Computed values

At the r2SCAN level, LiY₃Ga (No. 63) shows a density of 3.91 g/cm³ and a cohesive energy of 3.44 eV/atom.

At the r2SCAN level, kesterite Cu₂BeSnSe₄ shows a lattice thermal conductivity along a at 300 K by the Boltzmann equation in r2SCAN of 6.25 W/(m K), a lattice thermal conductivity along b at 300 K by the Boltzmann equation in r2SCAN of 6.25 W/(m K), a lattice thermal conductivity along c at 300 K by the Boltzmann equation in r2SCAN of 6.44 W/(m K), a free path beyond which half of the heat is carried at 300 K by the Boltzmann equation in r2SCAN of 111.5 nm, a mean lattice thermal conductivity with one isotope of each element at 300 K by the Boltzmann equation in r2SCAN of 6.40 W/(m K) and a share of the heat-carrying phonons' scattering that is by four-phonon collisions at 300 K by the Boltzmann equation in r2SCAN of 13.6 %.

According to r2SCAN, Reuss's bound at 300 K, zinc-blende GeC (F-43m) has a Reuss bulk modulus at 300 K by r2SCAN of 183.8 GPa.

According to r2SCAN, Er₂Pd₃Ga₅ (No. 36) has a density of 9.45 g/cm³, an energy above competing phases of 31 meV/atom and a states at Fermi level of 0.37 per eV per atom.

According to Boltzmann equation in PBEsol, Zr₃GeO₈ (No. 121) (temperature: 300) has a mean lattice thermal conductivity at 300 K by the Boltzmann equation in PBEsol of 4.33 W/(m K), a lattice thermal conductivity in its worst direction at 300 K by the Boltzmann equation in PBEsol of 3.72 W/(m K), a ratio of the best direction's lattice thermal conductivity to the worst's at 300 K by the Boltzmann equation in PBEsol of 1.25, a mean width of the phonons, as a share of their frequency, at 300 K by the Boltzmann equation in PBEsol of 2.43 % and a share of the lattice thermal conductivity that is tunnelling between modes at 300 K by the Boltzmann equation in PBEsol of 11.32 %.

According to strained cells' levels (r2SCAN, without spin-orbit coupling), alpha-Zn₂V₂O₇ has an electrons' deformation potential of 0.6 eV.

At the optB86b-vdW level, Bi3InS6 (R3m) shows a calculated band gap of 0.80 eV.

At the r2SCAN with the gap of HSE06, with independent particles level, Pb₅TeO₈ (No. 14) shows a film's extinction coefficient k at 532 nm of 0.00 and a film's refractive index n at 532 nm of 2.37.

According to a calculation of effective masses (r2SCAN on HSE06's structure, without spin-orbit coupling), TaSbO4 (Pnna) has a density-of-states mass of the electrons of 3.53 mₑ, a density-of-states mass of the holes of 5.34 mₑ, a mean hole mass of 3.06 mₑ, an electrons' least distance to the next band, among the states near their edge of 0.00 eV, an electron mass in the lightest direction of 1.18 mₑ and an electron mass in the heaviest direction of 1.92 mₑ.

At the r2SCAN+rVV10 level, Cd₂TeS (No. 156) shows a magnetic moment of 0.00 μB per atom.

According to r2SCAN+rVV10, Ge₃SiTe₄ (No. 160) has a shear modulus of 30 GPa and a Young's modulus of 71 GPa.

At the r2SCAN level, ZrGeO₄ (No. 88) (temperature: 600) shows a lattice thermal conductivity along c at 600 K by the Boltzmann equation in r2SCAN of 5.03 W/(m K).

According to G₀W₀@HSE06 with spin-orbit coupling, Sc₂GeTe (No. 166) has an inversion energy by G0W0 (negative if inverted) of 0.53 eV and a margin of the class by G0W0 of 0.53 eV.

According to HSE06, ZnAlAsS (R3m) has a lattice thermal conductivity in its best direction at 300 K by the Boltzmann equation in HSE06 of 17.93 W/(m K).

According to r2SCAN, Ti₆Rh₇Al₁₆ (No. 225) has a formation energy of -0.80 eV per atom.

According to r2SCAN, a (013) slab of YFe₅B₂ (No. 71) has a surface energy of 2.38 J/m².

According to r2SCANh, LiBi₃O₆ (No. 14) has a calculated band gap of 2.78 eV.

According to r2SCAN, a (221) slab of Sc₂MgSi₂ (No. 127) has a surface energy of 1.53 J/m².

According to r2SCAN, a (111) slab of YF₃ (No. 221) (remark: perhaps lowered by a distortion) has a surface energy of 0.76 J/m².

According to r2SCAN, ZrNbNi₆ (No. 187) has a shear modulus of 86 GPa and a Young's modulus of 227 GPa.

At the Slack's formula on r2SCAN+rVV10's elastic constants level, rock-salt CaTe shows a lattice thermal conductivity at 300 K by Slack's formula of 15.7 W/(m K).

At the r2SCAN+rVV10 level, the (112) surface of PbTe2 (I4/mcm) shows a surface energy of 0.33 J/m².

According to r2SCAN, Cu₃Mg₂AsO₆ (No. 167) has a density of 5.18 g/cm³, an energy above competing phases of 8 meV/atom and a cohesive energy of 4.56 eV/atom.

According to r2SCAN, the (105) surface of Ti4Rh3 (I4/mmm) has a work function of 3.85 eV.

According to r2SCAN, Li₄MgAu (No. 191) has a resistivity at 300 K of a square wire 8 nm wide in r2SCAN of 20.6 μΩ cm.

At the r2SCAN level, Ba₂V₂O₇ (No. 2) shows a shear modulus of 21 GPa and a Young's modulus of 56 GPa.

At the r2SCAN+U, with HSE06's ε∞ level, R-phase BiFeO₃ shows a static dielectric constant of 42.3. In experiments on BiFeO3 (R3c), the static permittivity is 42 (rhombohedrally distorted perovskite, single crystal, 80 K, millimetre-wave transmission spectroscopy).

At the r2SCAN level, CuMoO₄-III shows a lowest optical vibration at Γ of 107 cm⁻¹.

At the r2SCAN+U level, 12R-Rb₂LiFeF₆ (No. 166) shows a density of 4.05 g/cm³ and an energy above competing phases of -9 meV/atom.

At the TASK level, BeZnSi₂As₄ (No. 82) shows a calculated excess of the least direct gap over the band gap in TASK of 0.05 eV.

According to r2SCAN+D4, 1T-PtS2 (P-3m1) has a calculated least direct gap of 1.10 eV.

According to r2SCAN, TiVB₄ (No. 191) has a bulk modulus of 277 GPa.